{"compound": "V3Se4Te2", "space_group": "P3m1", "method": "HSE06+D3(BJ)", "magnetic moment [μB/atom]": 0.36}
{"compound": "AlNiCoNb", "space_group": "No. 129", "method": "PBEsol+SOC", "remark": "doubtful", "magnetic moment [μB/atom]": 0.28}
{"compound": "AlIrCo3Ti3", "space_group": "No. 20", "method": "HSE06 hybrid DFT", "magnetic moment [μB/atom]": 0.37}
{"compound": "Pb2RuTaO6", "space_group": "P4/mmm", "system": "at 15 GPa", "method": "TPSS", "magnetic moment [μB/atom]": 0.10}
{"compound": "NiFe3", "space_group": "No. 10", "system": "uniaxially strained by +2% along [100], zero transverse strain", "method": "DFT (PBEsol)", "magnetic moment [μB/atom]": 2.07}
{"compound": "VO (vanadium(II) oxide)", "space_group": "No. 189", "method": "DFT (PBEsol)", "magnetic moment [μB/atom]": 0.30}
{"compound": "CoRh3Ru4", "space_group": "No. 6", "system": "+1.6% (001) biaxial strain", "method": "BEEF-vdW", "magnetic moment [μB/atom]": 0.24}
{"compound": "OsMn3Y2Si4", "space_group": "No. 115", "method": "HISS", "magnetic moment [μB/atom]": 1.16}
{"compound": "AlNiTcTi", "space_group": "No. 216", "system": "lattice parameters set to TiTcPtAl values", "method": "WC", "magnetic moment [μB/atom]": 0.00}
{"compound": "Zn2Cr4CS", "space_group": "No. 164", "method": "r2SCAN meta-GGA", "remark": "not the ground state; doubtful: it relaxed to a cell whose proportions differ from the given one's by over 8%", "magnetic moment [μB/atom]": 1.12}
{"compound": "RhMn5", "space_group": "No. 123", "method": "MS2", "magnetic moment [μB/atom]": 3.35}
{"compound": "TaFeTe3", "space_group": "No. 11", "system": "FM state", "method": "HLE17", "magnetic moment [μB/atom]": 0.45}
{"compound": "SnNiIr2", "space_group": "No. 123", "system": "lattice parameters set to Co2NiSn values", "method": "PBEsol+SOC", "magnetic moment [μB/atom]": 0.00}
{"compound": "In2CoSr2O6", "space_group": "No. 12", "method": "TPSS", "magnetic moment [μB/atom]": 0.27}
{"compound": "MnF3 (manganic fluoride)", "space_group": "No. 221", "system": "AFM, alternating (111) planes", "method": "DFT (PBEsol)", "magnetic moment [μB/atom]": 0.00}
{"compound": "VPt3", "space_group": "Pm-3m", "system": "+2% biaxial strain in the (001) plane", "experimental value": "unstrained VPt3 (Pm-3m): saturation moment per atom = 0.025 μB (4.2 K, high-field magnetization to 150 kOe)", "method": "r2SCAN meta-GGA", "magnetic moment [μB/atom]": 0.35}